Formula, Space group, Case, Functional, Remark, Result, experiment
VTe (vanadium monotelluride), "Cmcm, orthorhombic", -, rVV10, -, largest spin moment on one atom 1.892 μB, -
ordered Mg0.5Zn0.5Te0.25Se0.75, "Fmm2, orthorhombic", -, PET-OMat-S (machine-learned potential), without LO-TO splitting, highest zone-center phonon 284 cm⁻¹, -
In3AsSb2, I-4m2, +2.25% biaxial strain in the (001) plane, PBE, -, volume 35.3 Å³ per atom, -
ordered In0.25Ga0.75N, "P6_3mc, hexagonal", under +1.12% shear between [1-100] and [0001], PBEsol, -, computed band gap 1.11 eV, "In0.25Ga0.75N (alloy, P63mc): band gap 2.55 eV (film, 105 nm, 295 K, optical transmission)"